Calculated properties

compound & symmetry & case & measured & method & remark & atomic volume [A^3/atom] \\
\hline
CsIBr & #8 & ordering with Cm symmetry, 100% of pairs unlike & - & MACE-MPA-0 (machine-learned potential) & - & 55.9 \\
cubic double perovskite ScPb$_2$TaO$_6$ & - & - & - & HSE06 & - & 13.4 \\
MnVCl$_4$I$_2$ & #12 & - & - & r²SCAN+rVV10 & - & 28.2 \\
CoRuCu$_{10}$ & #8 & chemically ordered, Cm & - & r2SCAN & doubtful & 11.7 \\
MoAs2 & C2/m & +1.2% biaxial strain in the (001) plane & unstrained MoAs2 (C2): volume = 16.77 Å³/atom (diffraction) & PBEsol & - & 16.9 \\
SrCaFeN$_2$ & #12 & -1.5% axial strain in the [100] direction & - & PBEsol & - & 16.8 \\
Nb3Al2Mo3 & Immm & - & - & MACE-MPA-0 (machine-learned potential) & - & 16.5 \\
α-Zn3P2 & P42/nmc & - & volume = 18.59 Å³/atom (diffraction) & r2SCAN & - & 18.2 \\
Cu2GeP2 & I-42d & - & - & PBEsol & - & 16.1 \\
ZnHfO$_3$ & #167 & - & - & r2SCAN & - & 11.7 \\
PuBi & Fm-3m & - & - & HSE06 & - & 34.1 \\
Fe$_6$Co & #166 & pressurized to 1.5 GPa & - & PET-OMat-S (machine-learned potential) & - & 11.4 \\
Rb3RhO4 & I4/mmm & -3% uniaxial strain along [100] & - & r2SCAN & - & 19.4 \\
MgRhNiIn & #216 & - & - & r2SCAN & - & 15.1 \\
C5As4 & R3c & - & - & PET-MAD-S 1.6+D3(BJ) (machine-learned potential) & - & 22.0 \\
Sc$_2$PdCu & #225 & - & - & HSE06 & - & 17.7 \\